compound  symmetry  system  experiment  functional  remark  result
σ-AlTa<sub>2</sub>  #136  +1% uniaxial deformation along [110], cell otherwise fixed  -  PBEsol  -  density of states within about 0.4 eV of the Fermi level 0.634 states/eV per atom; energy relative to the unstrained cell 1.623 meV/atom; uniaxial stress, positive in tension 3.167 GPa
spinel CoNi2S4  Fd-3m  at 4 GPa  -  PBE  -  density of states within about 0.4 eV of the Fermi level 0.476 states/eV per atom
NaPb<sub>5</sub>  #113  -  -  r2SCAN  -  density of states within about 0.4 eV of the Fermi level 0.364 states/eV per atom
CuIn4GaS8  F-43m  -  -  PBE  -  density of states within about 0.4 eV of the Fermi level 0.083 states/eV per atom
Al<sub>3</sub>C<sub>5</sub>Zr<sub>3</sub>  #194  3 GPa  -  PBEsol  -  density of states within about 0.4 eV of the Fermi level 0.094 states/eV per atom
S<sub>8</sub>Ti<sub>2</sub>VW  #35  (001) in-plane biaxial strain of +3.6%  -  PBEsol  -  density of states within about 0.4 eV of the Fermi level 0.594 states/eV per atom; energy relative to the unstrained cell 28.39 meV/atom; mean in-plane stress, positive in tension 6.647 GPa
C<sub>2</sub>Ge<sub>3</sub>S<sub>2</sub>  #143  (0001) in-plane biaxial strain of +3%  -  LDA  -  density of states within about 0.4 eV of the Fermi level 0.176 states/eV per atom
Co<sub>5</sub>Zn<sub>8</sub>  #217  -  -  PBE  -  density of states within about 0.4 eV of the Fermi level 0.891 states/eV per atom; spin polarisation near the Fermi level -50.22 %; largest spin moment on one atom 1.320 μB
IrNiSi<sub>2</sub>Ti<sub>2</sub>  #11  -  -  PBE  -  density of states within about 0.4 eV of the Fermi level 0.674 states/eV per atom; shear modulus (Hill average) 97.81 GPa; Young's modulus (Hill average) 250.2 GPa
HfN<sub>3</sub>Zr<sub>2</sub>  #164  under uniaxial strain of -1.2% in the [11-20] direction  -  r2SCAN  -  density of states within about 0.4 eV of the Fermi level 0.312 states/eV per atom; energy relative to the unstrained cell 1.822 meV/atom; uniaxial stress, positive in tension -4.151 GPa
MoO<sub>2</sub>  #227  -  -  rev-vdW-DF2  -  density of states within about 0.4 eV of the Fermi level 0.635 states/eV per atom
CoNi<sub>6</sub>PtSi<sub>8</sub>  #6  5 GPa  -  optB86b-vdW  -  density of states within about 0.4 eV of the Fermi level 0.268 states/eV per atom
C<sub>5</sub>Cr<sub>6</sub>  #12  -  -  WC  -  density of states within about 0.4 eV of the Fermi level 1.008 states/eV per atom
HfTi7N8  P2/m  -0.5% biaxial strain in the (100) plane  -  r2SCAN  -  density of states within about 0.4 eV of the Fermi level 0.400 states/eV per atom; energy relative to the unstrained cell 1.008 meV/atom; mean in-plane stress, positive in tension -3.154 GPa
AlHfN<sub>3</sub>Ti<sub>3</sub>  #187  -  -  PBE  -  density of states within about 0.4 eV of the Fermi level 0.280 states/eV per atom
CuNi<sub>2</sub>Pb  #156  -  -  PBE  -  density of states within about 0.4 eV of the Fermi level 0.655 states/eV per atom
Ni<sub>7</sub>PdSi<sub>8</sub>  #6  -  -  PBE  -  density of states within about 0.4 eV of the Fermi level 0.301 states/eV per atom
CsMn<sub>2</sub>P<sub>2</sub>  #139  AFM stacking of FM (001) layers  CsMn2P2 (I4/mmm): ordered moment 2.94 μB (for Mn, 3.5 K, neutron powder diffraction)  PBEsol  -  density of states within about 0.4 eV of the Fermi level 0.666 states/eV per atom; largest spin moment on one atom 1.810 μB; energy relative to the ferromagnetic start -4.70 meV per Mn atom
CoFeNi<sub>2</sub>  #25  -  -  RPBE  -  density of states within about 0.4 eV of the Fermi level 0.849 states/eV per atom; spin polarisation near the Fermi level -57.27 %; largest spin moment on one atom 2.876 μB
InB5N6  P3m1  -  -  PBE+D3(BJ)  -  density of states within about 0.4 eV of the Fermi level 0.139 states/eV per atom
CoFe<sub>2</sub>Pt  #99  -  -  revTPSS  -  density of states within about 0.4 eV of the Fermi level 0.725 states/eV per atom; spin polarisation near the Fermi level -49.23 %; largest spin moment on one atom 2.970 μB
Cd<sub>5</sub>Cu<sub>2</sub>  #194  under uniaxial strain of -0.75% in the [0001] direction  -  r2SCAN  -  density of states within about 0.4 eV of the Fermi level 0.242 states/eV per atom
ordered SnSSe<sub>0.25</sub>Te<sub>0.75</sub>  #160  -  -  rSCAN  -  density of states within about 0.4 eV of the Fermi level 0.225 states/eV per atom
Ir8GeSi7  Cm  on the lattice of Ni8GeSi7  -  r2SCAN  -  density of states within about 0.4 eV of the Fermi level 0.304 states/eV per atom
ordered WNbS<sub>1.5</sub>Se<sub>2.5</sub>  #6  -  -  optB88-vdW  doubtful  density of states within about 0.4 eV of the Fermi level 0.480 states/eV per atom
L11 CoPt  -  FM spin arrangement  CoPt (CuAuI type, P4/mmm): ordered moment 1.6 μB (for Co, ordered)  r2SCAN+rVV10  -  density of states within about 0.4 eV of the Fermi level 0.890 states/eV per atom; spin polarisation near the Fermi level -64.21 %; largest spin moment on one atom 2.082 μB
InMg<sub>10</sub>Tl  #5  (001) in-plane biaxial strain of -2.4%  -  PBE  -  density of states within about 0.4 eV of the Fermi level 0.398 states/eV per atom; mean in-plane stress, positive in tension -1.441 GPa
B<sub>2</sub>CMo<sub>3</sub>  #38  in the Ta<sub>3</sub>CB<sub>2</sub> lattice  -  r2SCAN  -  density of states within about 0.4 eV of the Fermi level 0.493 states/eV per atom
pyrite-type As<sub>2</sub>Si  #205  -  -  PBE+D3  -  density of states within about 0.4 eV of the Fermi level 0.196 states/eV per atom
AlB7P8  Imm2  -  -  GFN1-xTB (tight binding)  -  density of states within about 0.4 eV of the Fermi level 0.100 states/eV per atom
Al<sub>8</sub>Mn<sub>4</sub>Ti  #139  +6.75% shear, axes [110] and [001]  -  PBE  -  density of states within about 0.4 eV of the Fermi level 0.737 states/eV per atom; energy relative to the unstrained cell 15.12 meV/atom; shear stress 5.166 GPa
CoNiCuAl3  Pm  -2.25% biaxial strain in the (010) plane  -  WC  -  density of states within about 0.4 eV of the Fermi level 0.412 states/eV per atom; spin polarisation near the Fermi level -6.95 %; largest spin moment on one atom 0.468 μB